Simulation summary

Compound; Space group; Method; Volume [Å³/atom]; experimental value
Li2WO4 (lithium tungsten oxide); I-4; DFT (r2SCAN); 13; Li2WO4 (C2/c): volume = 10.36 Å³/atom (diffraction)
Li2YSn; Fm-3m; DFT (r2SCAN); 19; -
RbBiTi2O6; P4mm; DFT (PBEsol); 13; -
ordered Mg0.5Cd0.5SiSe3; C2; DFT (r2SCAN); 27; -
MgPtSi; P213; DFT (r2SCAN); 19; -
SrAlSiH; P3m1; r2SCAN+rVV10; 19; -
CsRbH2; P4/mmm; DFT (r2SCAN); 25; -
CsTlSe; P3m1; r2SCAN+rVV10; 39; -
NaScF4 (sodium scandium tetrafluoride); P4/nbm; DFT (r2SCAN); 12; NaScF4 (P31): volume = 12.50 Å³/atom (293 K, diffraction)
SrNdBi6; Fm-3m; r2SCAN+rVV10; 31; -
NaTlBa2Te4; I-42m; DFT (r2SCAN); 36; -
La2Th3Al3C; P6_3/mcm; r2SCAN+rVV10; 26; -